- intermetallic Zr2Ru3In in P4/mmm, no. 123: r²SCAN lattice constant a 3.256 Å, lattice constant c 9.630 Å
- francium potassium cadmium fluoride (Fr2KCdF6) in I4/m, no. 87, Br on the F site (site 1 of 2), site fraction 1/18: r²SCAN lattice constant a 6.683 Å, lattice constant c 9.672 Å, mean distance from the doped site to its nearest neighbour 2.629 Å, change in volume per atom 4.819 %
- MgAg6Al in P4/mmm, Hg substituting for Al, 1 in 4: r²SCAN lattice constant a 5.782 Å, lattice constant c 4.129 Å, mean distance from the doped site to its 12 nearest neighbours 2.949 Å, change in volume per atom 1.258 %
- tantalum niobium germanide (TaNbGe) in Pnma, no. 62, In on the Ge site, site fraction 1/8: r²SCAN lattice constant a 6.859 Å, lattice constant b 3.544 Å, lattice constant c 8.553 Å, mean distance from the doped site to its 9 nearest neighbours 2.808 Å, change in volume per atom 1.786 %
- potassium zinc phosphide (KZnP) in P63/mmc, no. 194: HSE lattice constant a 4.091 Å, lattice constant c 10.22 Å, density 3.038 g/cm³, mean distance to the nearest neighbour 2.734 Å, shortest distance between two atoms 2.362 Å [measured: a = 4.09, c = 10.14 Å (diffraction)]
- gold copper aluminum sulfide (AuCu2AlS4) in I-42m, no. 121, Zn on the Al site, site fraction 1/4: r²SCAN lattice constant a 5.380 Å, lattice constant c 10.51 Å, mean distance from the doped site to its 4 nearest neighbours 2.304 Å, change in volume per atom -0.127 %
- wolframite-type ScTaO4 in P2/c, As substituting for Sc, 1 in 4: r²SCAN lattice constant a 4.840 Å, lattice constant b 5.664 Å, lattice constant c 5.160 Å, mean distance from the doped site to its 6 nearest neighbours 2.149 Å, change in volume per atom 1.136 %
- zirconium titanium niobium nitride (Zr2TiNbN4) in P4mm, no. 99, C on the N site (next to 4 Nb, 1 Ti and 1 Zr), site fraction 1/16: r²SCAN lattice constant a 3.168 Å, lattice constant c 8.943 Å, mean distance from the doped site to its 6 nearest neighbours 2.170 Å, change in volume per atom 0.405 %
- intermetallic Mg2Rh2Al in P4/mbm, no. 127: r²SCAN lattice constant a 6.299 Å, lattice constant c 4.126 Å
- Rb2SeF4Br2 in I4/mmm, no. 139, Ba on the Rb site, site fraction 1/8: r²SCAN lattice constant a 7.134 Å, lattice constant c 8.964 Å, mean distance from the doped site to its 4 nearest neighbours 2.610 Å, change in volume per atom -2.384 %
- KTaO3 (KTO) in C2/c, no. 15, Ca on the K site, site fraction 1/8: HSE lattice constant a 11.45 Å, lattice constant b 10.72 Å, lattice constant c 5.267 Å, mean distance from the doped site to its 5 nearest neighbours 2.348 Å, change in volume per atom -1.165 %
- Hf2NiAsP in P63/mmc, no. 194, Pt on the Ni site, site fraction 1/6: r²SCAN lattice constant a 3.799 Å, lattice constant c 13.22 Å, mean distance from the doped site to its 3 nearest neighbours 2.309 Å, change in volume per atom 1.742 %
- SrYO in P-1: r²SCAN lattice constant a 3.997 Å, lattice constant b 7.842 Å, lattice constant c 12.80 Å
- Zr2Ti3Si4 in P21/c, Ga substituting for Si (next to 1 Si, 5 Ti and 3 Zr), 1 in 16: r²SCAN lattice constant a 6.830 Å, lattice constant b 6.836 Å, lattice constant c 6.649 Å, mean distance from the doped site to its 9 nearest neighbours 2.685 Å, change in volume per atom 0.498 %
- In3Ga3P4As2 in Pmm2, no. 25: r²SCAN lattice constant a 4.047 Å, lattice constant b 4.055 Å, lattice constant c 17.35 Å
- V6PtIn in Pm-3, Au substituting for Pt, 1 in 4: r²SCAN lattice constant a 4.865 Å, mean distance from the doped site to its 12 nearest neighbours 2.729 Å, change in volume per atom 0.495 %
- Ta2Nb3C2N3 in P3m1, no. 156, Se on the C site (next to 6 Ta), site fraction 1/8: r²SCAN lattice constant a 3.010 Å, lattice constant c 14.53 Å, mean distance from the doped site to its 6 nearest neighbours 2.415 Å, change in volume per atom 2.878 %
- Cu2CdSnS2Se2 in Fmm2, no. 42, Te on the Se site, site fraction 1/8: r²SCAN lattice constant a 8.111 Å, lattice constant b 8.115 Å, lattice constant c 11.25 Å, mean distance from the doped site to its 4 nearest neighbours 2.659 Å, change in volume per atom 1.418 %
- Ca2Mg5Y in I4/mmm: r²SCAN lattice constant a 5.378 Å, lattice constant c 15.41 Å
- stannite Cu2ZnGeTe4, C on the Zn site, site fraction 1/4: r²SCAN lattice constant a 6.054 Å, lattice constant c 11.59 Å, mean distance from the doped site to its 4 nearest neighbours 2.272 Å, change in volume per atom -2.456 %
- yttrium aluminum nitride (YAlN2) in Pna21, no. 33, Ga on the Y site, site fraction 1/8: HSE lattice constant a 5.890 Å, lattice constant b 6.875 Å, lattice constant c 5.243 Å, mean distance from the doped site to its 4 nearest neighbours 2.027 Å, change in volume per atom -2.694 %
- intermetallic Co2Pt4AuCu in P4mm, no. 99, Fe on the Co site (site 2 of 2), x_Fe = 25%: GGA-PBEsol lattice constant a 2.720 Å, lattice constant c 14.99 Å, mean distance from the doped site to its 12 nearest neighbours 2.654 Å, change in volume per atom 0.378 %
- half-Heusler ErNiSb in F-43m: GGA-PBEsol lattice constant a 6.251 Å, density 9.454 g/cm³, mean distance to the nearest neighbour 2.707 Å, shortest distance between two atoms 2.707 Å [measured: a = 6.247 Å (half-Heusler, MgAgAs type)]
- lanthanum zinc aluminum silicide (LaZnAl2Si) in I4mm, no. 107: r²SCAN lattice constant a 4.250 Å, lattice constant c 10.74 Å